With PBEsol, we obtain for NbSiAs [P4/nmm, #129] a volumetric mass density of 6.84 g/cc, a decomposition energy ΔEd (compound minus competing phases) of -56 meV per atom and a density of states at the Fermi energy of 0.19 per eV per atom.
With r2SCAN, we obtain for Na2LiTi3C3 [Cmcm, #63] (spin polarization neglected) a volumetric mass density of 2.51 g/cc, an E_coh per atom of 4.32 eV atom⁻¹ and a density of states at the Fermi energy of 0.386 per eV per atom.
Calculations on MnGaO3 [P-1] (temperature: 300) with PET-OMat, anharmonic (SCPH), static frequency at 300 K, on a structure that the potential relaxed and DFT didn't yield a lowest static optical phonon frequency at Γ (SCPH, ML potential, 300 K) of 96 cm⁻¹.
Calculations on Mo4S [P4/nmm] with a learned potential, on a structure that the potential relaxed and DFT didn't yield a MLIP-relaxed volume (no DFT relaxation) of 15.59 Å³/atom, an E_f (MLIP energy and geometry, not DFT-relaxed) of -0.125 eV atom⁻¹ and a machine-learned force field energy above the hull of competing phases (MLFF-optimised geometry, not optimised by DFT) of 159 meV per atom.
With r²SCAN+rVV10, we obtain for the (0001) surface of Sr2IrBe [R3m] an E_surf of 0.37 J/m2.
With HSE06, we obtain for LiInSiTeSe3 [P1, #1] a computed minimum vertical gap between the valence and conduction bands of 3.09 eV and a computed band gap with SOC of 2.83 eV.
Calculations on Ba2CdMnO4 [P3_121, #152] with r²SCAN+U yield an E_f of -2.25 eV atom⁻¹.
With r²SCAN+U, we obtain for alpha-MoO3 [Pnma] a volumetric mass density of 4.61 g/cc and a decomposition energy ΔEd (compound minus competing phases) of 29 meV per atom. In experiments on it, the density is 4.696 g/cm³ (299 K).
Calculations on Zn3TeS2 [I-4m2] with HSE06 yield a computed band-gap energy of 2.12 eV.
With r2SCAN, we obtain for Ba4Mo3O12(SeO3) [P1, #1] an E_f of -2.58 eV atom⁻¹.
Calculations on Rb2LiSc5Ta2W6O32 [P2, #3] with HSE06 yield a volume per atom of 12.6 Å³/atom.
With r2SCAN, we obtain for Li2MgSi2Te2Se4 [P1, #1] a volumetric mass density of 3.78 g/cc, a decomposition energy ΔEd (compound minus competing phases) of 61 meV per atom and an E_coh per atom of 3.42 eV atom⁻¹.
Calculations on MnZnSb [P21/m] with r2SCAN yield an average surface energy γ_avg of the Wulff particle of 0.65 J/m2, a surface area fraction of the dominant form on the equilibrium crystal shape of 42 %, an equilibrium crystal shape (ECS) flatness of 1.4, an elongation of the Wulff polyhedron of 1.04, a Wadell sphericity of the Wulff polyhedron of 0.88 and a nanoparticle formation energy (size 5 nm) of -0.022 eV atom⁻¹.
Calculations on Cu2Ti5O11 [P-1, #2] with r2SCAN yield a bulk modulus B0 of 72 GPa.
With r²SCAN+rVV10, we obtain for NaSbS2 [R-3m] a computed band-gap energy of 1.22 eV. In the lab, NaSbS2 (monoclinic, C2/c) shows a band gap of 1.73 eV (powder, 300 K, UV-Vis diffuse reflectance).
Calculations on Fe12SiO(OH)26 [Cm, #8] with r²SCAN+U+rVV10 yield a bulk modulus B0 of 25 GPa.